First-principles data

Crystal; Symmetry; Theory; Result; experiment
HfRh3; Pm-3m; LAK; "longitudinal speed of sound 5.24 km/s; transverse speed of sound 2.92 km/s; Debye temperature 384 K"; Debye temperature 400 K (Cu3Au type, calorimetric, annealed 3 h at 1700 °C, low-temperature specific heat)
LuNiSi3; Cmmm, No. 65; r²SCAN; longitudinal speed of sound 6.18 km/s; -
C15 HfZn2; -; r²SCAN+D4; "longitudinal speed of sound 4.63 km/s; transverse speed of sound 2.71 km/s; Debye temperature 355 K"; Debye temperature 289 K (calorimetric, low-temperature thermal measurement)
ThCr2Si2-type BaPd2As2; -; r²SCAN+D4; "longitudinal speed of sound 4.03 km/s; transverse speed of sound 2.17 km/s; Debye temperature 260 K"; BaPd2As2 (ThCr2Si2-type tetragonal, I4/mmm): Debye temperature 137 K (single crystal, calorimetric, specific heat)
fcc Cu; -; revTPSS; "longitudinal speed of sound 5.29 km/s; transverse speed of sound 2.64 km/s; Debye temperature 386 K"; longitudinal speed of sound 5.01 km/s (approximate), transverse speed of sound 2.26 km/s (polycrystal, 293 K), Debye temperature 315 K (fcc, 298 K)
YB6; Pm-3m, No. 221; vdW-DF2; "longitudinal speed of sound 8.62 km/s; transverse speed of sound 4.65 km/s; Debye temperature 660 K"; Debye temperature 706 K (CaB6-type cubic, single crystal, calorimetric, low-temperature specific heat)
LiSn2As2; R-3m, No. 166; r²SCAN; "longitudinal speed of sound 3.19 km/s; Debye temperature 161 K"; -
A15 V3Ga; Pm-3n, No. 223; vdW-DF-cx; "longitudinal speed of sound 5.46 km/s; transverse speed of sound 1.61 km/s; Debye temperature 231 K"; Debye temperature 310 K (A15, calorimetric)
tetragonal γ-LiAlO2; -; revPBE; "longitudinal speed of sound 7.95 km/s; transverse speed of sound 4.58 km/s; Debye temperature 678 K"; LiAlO2 (phase not stated): Debye temperature 676 K (calorimetric, low-temperature heat capacity)
Pt; Fm-3m; OFR2; "longitudinal speed of sound 4.07 km/s; transverse speed of sound 1.60 km/s; Debye temperature 218 K"; longitudinal speed of sound 4.08 km/s (ultrasonic), transverse speed of sound 1730 m/s (293 K), Debye temperature 229 K (calorimetric, low-temperature limit)
MgNi3C; Pm-3m, No. 221; BEEF-vdW; "longitudinal speed of sound 6.18 km/s; transverse speed of sound 2.94 km/s; Debye temperature 429 K"; Debye temperature 287 K (cubic antiperovskite, ceramic, calorimetric, specific heat at 8 T)
rock salt KBr; Fm-3m, No. 225; revPBE; "longitudinal speed of sound 2.81 km/s; transverse speed of sound 1.63 km/s; Debye temperature 155 K"; longitudinal speed of sound 3.08 km/s (298 K), transverse speed of sound 1.696 km/s (rock salt, single crystal, 300 K, Hill average of single-crystal constants, ultrasonic pulse), Debye temperature 174 K (near absolute zero)